Ni4B3 (C2/c) by PET-OMat-S (machine-learned potential) → volume 8.5 Å³ per atom [experiment: volume 8.52 Å³/atom (diffraction)]
ordered W0.8Mo0.2N (Cm, monoclinic) by DFT-r2SCAN → density of states within about 0.2 eV of the Fermi level 0.508 states/eV per atom
SrLaFe2O6 (P4/mmm, tetragonal), spins ferromagnetic by DFT-PBE → net moment 0.67 μB per atom
TiSiSb2O (Cm, monoclinic) by DFT-PBE (remark: doubtful: it includes the strain energy of another functional's geometry) → energy of formation -0.68 eV per atom